Calculated properties

## TcP3 (Pnma)
PBEsol results
calculated smallest direct gap: 0.535 eV

## KInO2 (P63/mmc), (11-20) facet, 8.3 Å thin film
PBEsol results
calculated smallest direct gap: 1.904 eV

## Ga2Te5 (C2/m)
HISS results
calculated smallest direct gap: 1.474 eV
experiment: Ga2Te5 (I4/m): smallest direct gap = 1.36 eV (film, optical absorption corrected for scattering)

## Zn3S2Se (P3m1), (11-20) surface, 5.8 Å film
HSE06@PBE results
calculated smallest direct gap: 3.377 eV

## ordered In0.5Ga0.5Se (Pmm2)
r2SCAN results
calculated smallest direct gap: 1.124 eV

## CsYbI3 (Pnma), (001) surface, 4.2 Å film
PBEsol results
calculated smallest direct gap: 0.685 eV

## Ca2Pb (Pnma), (100) facet, 7.4 Å thin film
r2SCAN results
calculated smallest direct gap: 0.487 eV
experiment: bulk Ca2Pb (PbCl2 type, Pnma): band gap = 0.46 eV

## RbIn4I5, (100) film, about 11 Å thick ({310} on the underlying cubic axes), with Li for the outermost In
HSE06 results
calculated smallest direct gap: 2.608 eV